Computed values

In experiments on unstrained In2Ge2O7 (C2/m), the volume is 12.73 Å³/atom (300 K, diffraction).
Task: estimate the PET-OMat-S (machine-learned potential) result for In2Ge2O7 [Fd-3m] (+1% biaxial strain in the (001) plane).
Answer: cell volume per atom 11.1 A^3/atom

Experimentally, CdTiO3 (R-3) has a volume of 11.85 Å³/atom (diffraction).
Q: What does SevenNet-0 (machine-learned potential) give for ilmenite CdTiO3 [R-3]?
A: The cell volume per atom is 12.3 A^3/atom.

Task: estimate the r2SCAN meta-GGA result for Ti₄PtNi₃Si₄ [Pm].
Answer: cell volume per atom 13.4 A^3/atom

As measured, GaN (P63mc) has a volume of 11.52 Å³/atom (diffraction).
Q: What does rSCAN give for zinc-blende GaN [F-43m]?
A: The cell volume per atom is 11.7 A^3/atom.

Q: What does r2SCAN meta-GGA give for TiSi₂O₆ [C222] (-1.6% uniaxial strain along [010])?
A: The cell volume per atom is 15.5 A^3/atom.

Q: What does PET-OMat-S (machine-learned potential) give for ordered Ta₀.₃₇₅Nb₀.₆₂₅N [P3m1] (-1.5% biaxial strain in the (0001) plane)?
A: The cell volume per atom is 10.8 A^3/atom.

Q: What does GGA-PBEsol give for ScInN2 [Pm]?
A: The cell volume per atom is 11.8 A^3/atom.

When ThCu2 (P6/mmm) is measured, the volume is 19.02 Å³/atom (diffraction).
Task: estimate the r2SCAN meta-GGA result for ThCu₂ [P6/mmm].
Answer: cell volume per atom 19.2 A^3/atom

Q: What does GGA-PBE give for HfW₂N₃ [P3̄m1]?
A: The cell volume per atom is 10.7 A^3/atom.

Task: estimate the GGA-PBE result for YSc₂InN₄ [P2/m] (+0.5% uniaxial strain along [001]).
Answer: cell volume per atom 12.8 A^3/atom

Task: estimate the GGA-PBEsol result for Ga₂AlBN₄ [R3m].
Answer: cell volume per atom 9.8 A^3/atom

In experiments on HfO2 (Pbca), the volume is 11.04 Å³/atom (diffraction).
Task: estimate the SevenNet-0 (machine-learned potential) result for OI-hafnium oxide.
Answer: cell volume per atom 11.7 A^3/atom